DFT results

crystal & symmetry & lab value & functional & result \\
\hline
MnFeRhCl6 & P21212 & - & r2SCAN+rVV10 & maximum altermagnetic spin splitting 0.35 eV; average altermagnetic spin splitting 0.066 eV; E(lowest non-altermagnetic order) − E(lowest altermagnetic order) 2.7 meV per magnetic atom \\
monoclinic ordered Cs₀.₅Rb₀.₅Si & C2/c & - & DFT-HSE06 & theoretical direct gap Eg^dir 2.00 eV \\
monoclinic BaCuB₂O₅ & C2 & - & DFT-r2SCAN & mass density 4.24 g/cm3; energy relative to competing phases 14 meV/atom; E_coh 6.02 eV atom⁻¹ \\
hexagonal CsMn₂Cd₂As₃ & P6₃/mmc & - & r2SCAN+rVV10 & magnetic moment 0.00 μ_B/atom \\
orthorhombic tin tungstate & Cmc2₁ & SnWO4 (Pnna): volume = 13.65 Å³/atom (diffraction) & DFT-r2SCAN & volume 13.8 Å^3/atom \\
tetragonal Cu₂Be₄S₃ & P4̄m2 & - & DFT-PBE & bulk modulus K 90 GPa \\
cubic manganese(II) chloride & Pn3̄m & - & r2SCAN+U+rVV10 & magnetic moment 0.00 μ_B/atom \\
NaGaTe2 & I4/mcm & - & DFT-r2SCAN & mass density 4.96 g/cm3; energy relative to competing phases 8 meV/atom; E_coh 2.83 eV atom⁻¹ \\